Crystal & Symmetry & Case & Theory & Result & measured \\
\hline
Zr3Pd4Sb4 & P1 & - & r2SCAN & lattice parameter a 4.193 Å; lattice constant b 6.907 Å; cell parameter along the c axis 7.986 Å & - \\
URuGa & P-62m & - & PBEsol & lattice parameter a 6.685 Å; cell parameter along the c axis 4.063 Å; ρ 12.95 g cm⁻³; mean nearest-neighbour (NN) spacing 2.669 Å; minimum interatomic distance 2.574 Å & a = 7.076 Å (Fe2P type) \\
CaLaCd2 & Fm-3m & - & r2SCAN & lattice parameter a 7.750 Å & - \\
WSi7GeC7 & Cm & close pair & r2SCAN & lattice parameter a 11.25 Å; lattice constant b 6.422 Å; cell parameter along the c axis 11.84 Å; shortest Ge–Ge distance 3.454 Å & - \\
ZrAuAl2 & P4/mmm & Li-on-Au substitution (LiAu), 1 in 8 & r2SCAN & lattice parameter a 4.179 Å; cell parameter along the c axis 3.982 Å; doped-site bond distance d_avg, averaged over the 12 nearest neighbours 2.904 Å; change in cell volume per atom 0.003 % & - \\
HfMoCN & P31m & Cr-on-Mo substitution (CrMo) (6-fold site), 11.1% Cr & r2SCAN & lattice parameter a 5.275 Å; cell parameter along the c axis 5.881 Å; doped-site bond distance d_avg, averaged over the 6 nearest neighbours 2.086 Å; change in cell volume per atom -0.950 % & - \\
SrPdAu4 & P-6m2 & Hf substituting for Sr, 1 in 6 & r2SCAN & lattice parameter a 5.560 Å; cell parameter along the c axis 4.608 Å; doped-site bond distance d_avg, averaged over the 18 nearest neighbours 3.399 Å; change in cell volume per atom -0.684 % & - \\
Ca2TiPt3Si4 & C222 & - & r2SCAN & lattice parameter a 5.809 Å; lattice constant b 5.814 Å; cell parameter along the c axis 10.51 Å & - \\
LaRuCo2 & R3m & - & PBEsol & lattice parameter a 4.129 Å; cell parameter along the c axis 14.81 Å & - \\
V6W5Mo & C2/m & - & r2SCAN & lattice parameter a 7.489 Å; lattice constant b 13.02 Å; cell parameter along the c axis 4.326 Å & - \\
Ti2WCo & P4/mmm & - & r2SCAN & lattice parameter a 3.076 Å; cell parameter along the c axis 6.189 Å & - \\
Mg3Cd4S6Se & Cm & In-on-Cd substitution (InCd) (site 1 of 4), 1 in 8 & r2SCAN & lattice parameter a 13.70 Å; lattice constant b 4.130 Å; cell parameter along the c axis 12.39 Å; doped-site bond distance d_avg, averaged over the 4 nearest neighbours 2.669 Å; change in cell volume per atom 1.254 % & - \\
chalcopyrite-type ZnSiP2 & - & - & HSE06 & lattice parameter a 5.403 Å; cell parameter along the c axis 10.46 Å; ρ 3.379 g cm⁻³; mean nearest-neighbour (NN) spacing 2.286 Å; mean separation ⟨d⟩ between silicon and its 4 closest neighbors 2.254 Å & a = 5.399, c = 10.45 Å (chalcopyrite, single crystal X-ray diffraction), density = 3.35 g/cm³ (chalcopyrite, pycnometric) \\
Ni2CuAl & I4/mmm & Pb-on-Al substitution (PbAl), 1 in 8 & r2SCAN & lattice parameter a 3.750 Å; cell parameter along the c axis 6.581 Å; doped-site bond distance d_avg, averaged over the 12 nearest neighbours 2.629 Å; change in cell volume per atom 2.846 % & - \\
TiCrIr6 & P-6m2 & - & r2SCAN & lattice parameter a 5.435 Å; cell parameter along the c axis 4.341 Å & - \\
Ag2HgSnSe2Te2 & C2 & Au-on-Ag substitution (AuAg), 1 in 8 & r2SCAN & lattice parameter a 13.99 Å; lattice constant b 6.271 Å; cell parameter along the c axis 6.224 Å; doped-site bond distance d_avg, averaged over the 4 nearest neighbours 2.729 Å; change in cell volume per atom -0.403 % & - \\
2H-ScCuO2 & - & Pb-on-Cu substitution (PbCu), 1 in 8 & r2SCAN & lattice parameter a 3.212 Å; cell parameter along the c axis 11.66 Å; doped-site bond distance d_avg, averaged over the 2 nearest neighbours 2.266 Å; change in cell volume per atom 2.382 % & - \\
Ru3Co7Cu4 & P3m1 & Pd-on-Cu substitution (PdCu) (next to 3 Co, 6 Cu and 3 Ru), 25% Pd & PBEsol & lattice parameter a 2.579 Å; cell parameter along the c axis 28.52 Å; doped-site bond distance d_avg, averaged over the 12 nearest neighbours 2.636 Å; change in cell volume per atom 2.112 % & - \\
Ti2CrCo & Fm-3m & - & PBEsol & lattice parameter a 5.905 Å; ρ 6.666 g cm⁻³; mean nearest-neighbour (NN) spacing 2.557 Å; minimum interatomic distance 2.557 Å & - \\
A15 Cr3Pt & - & Sn-on-Pt substitution (SnPt), 25% Sn & r2SCAN & lattice parameter a 4.672 Å; doped-site bond distance d_avg, averaged over the 12 nearest neighbours 2.677 Å; change in cell volume per atom 2.281 % & - \\
Zr3Se & - & (110) slab, about 8 Å thick & PBEsol & lattice parameter a 5.333 Å; lattice constant b 15.50 Å; mean nearest-neighbour (NN) spacing 2.737 Å; geometric thickness (center to center of the outermost atoms) 5.808 Å & - \\
Ti2FeCoSb2 & P-4m2 & - & r2SCAN & lattice parameter a 4.179 Å; cell parameter along the c axis 5.917 Å & - \\
Ag3PO4 & R3c & Ge-on-P substitution (GeP), 1 in 8 & r2SCAN & lattice parameter a 8.520 Å; cell parameter along the c axis 10.43 Å; doped-site bond distance d_avg, averaged over the 4 nearest neighbours 1.765 Å; change in cell volume per atom -0.009 % & - \\
ordered Mg0.4Zn0.6O & C2 & - & HSE06 & lattice parameter a 10.18 Å; lattice constant b 4.565 Å; cell parameter along the c axis 7.203 Å; ρ 4.538 g cm⁻³; mean nearest-neighbour (NN) spacing 1.970 Å; β angle of the conventional unit cell 134.8 degrees & - \\
TaRhAl2 & P4/mmm & W-on-Ta substitution (WTa), 1 in 8 & r2SCAN & lattice parameter a 2.919 Å; cell parameter along the c axis 6.925 Å; doped-site bond distance d_avg, averaged over the 12 nearest neighbours 2.857 Å; change in cell volume per atom -0.566 % & - \\
KGaCr2O8 & C2/m & S-on-O substitution (SO) (site 1 of 3), 1 in 24 & r2SCAN & lattice parameter a 8.724 Å; lattice constant b 5.472 Å; cell parameter along the c axis 7.647 Å; mean shortest interatomic distance from the doping site 2.025 Å; change in cell volume per atom 2.668 % & - \\
ZrNb2Mo2 & Cmcm & - & r2SCAN & lattice parameter a 3.275 Å; lattice constant b 22.88 Å; cell parameter along the c axis 4.737 Å; ρ 8.775 g cm⁻³; mean nearest-neighbour (NN) spacing 2.728 Å; minimum interatomic distance 2.699 Å & - \\
Sb2SeTe2 & P-1 & As-on-Se substitution (AsSe) (6-fold site), 1 in 6 & r²SCAN+D3(BJ) & lattice parameter a 4.171 Å; lattice constant b 11.03 Å; cell parameter along the c axis 11.29 Å; doped-site bond distance d_avg, averaged over the 6 nearest neighbours 2.939 Å; change in cell volume per atom -0.958 % & - \\
ScIrRh6 & Fm-3m & - & r2SCAN & lattice parameter a 7.683 Å & - \\
La2Au & Pnma & - & r2SCAN & lattice parameter a 7.467 Å; lattice constant b 5.183 Å; cell parameter along the c axis 9.488 Å & a = 7.506 Å (single crystal, 295 K, single-crystal X-ray diffraction, on the paper's own axes) \\
La2Zn4Al3Si & C222 & Au substituting for Zn (site 2 of 3), 1 in 12 & r2SCAN & lattice parameter a 6.110 Å; lattice constant b 6.113 Å; cell parameter along the c axis 10.53 Å; doped-site bond distance d_avg, averaged over the 4 nearest neighbours 2.549 Å; change in cell volume per atom 0.427 % & - \\
TaRuPd2 & P4/mmm & Zr substituting for Ta, 1 in 8 & r2SCAN & lattice parameter a 3.839 Å; cell parameter along the c axis 4.068 Å; doped-site bond distance d_avg, averaged over the 12 nearest neighbours 2.808 Å; change in cell volume per atom 0.658 % & - \\